Calculated properties

Q: What does TPSS give for HfTa₂N₃ (P-3m1) (same cell size and shape as HfZr₂N₃)?
A: The DOS near E_F (about ±0.2 eV) is 0.406 states/eV per atom.

Task: estimate the PBE+D3 result for In₂AlAs₂Sb (Imm2) (-2% [001] uniaxial strain).
Answer: volume 28.7 Å3/atom

Task: estimate the WC result for CaCu₃Zn₂ (Cmmm) (-3% (010) biaxial strain, out-of-plane dimension fixed).
Answer: calculated E_gap 0.00 eV

Q: What does MACE-MPA-0 (machine-learned potential) give for RuRh₂Co₂ (I4/mmm)?
A: The volume is 13.0 Å3/atom.

Q: What does DFT (PBE) give for FePtGe₂ (P2₁) ((001) in-plane biaxial strain of -1.2%)?
A: The maximum first-shell Fe–neighbour separation r_max is 2.633 angstrom and the lattice strain perpendicular to the (001) planes is 1.903 %.

Q: What does DFT (PBEsol) give for plattnerite (PbO₂)?
A: The volume is 14.1 Å3/atom.
Experiment gives PbO2 (P42/mnm) a volume of 13.88 Å³/atom (diffraction).

Task: estimate the MACE-MPA-0 (machine-learned potential) result for Pt₃Zn₃Sn₂ (Pmm2) (-1% [100] uniaxial strain).
Answer: strain-induced change in total energy 0.175 meV atom⁻¹ and longitudinal stress in uniaxial tension (+) or compression (−) -0.315 GPa

Q: What does DFT (r2SCAN) give for YScAl₂N₄ (C2/m)?
A: The volume is 10.7 Å3/atom.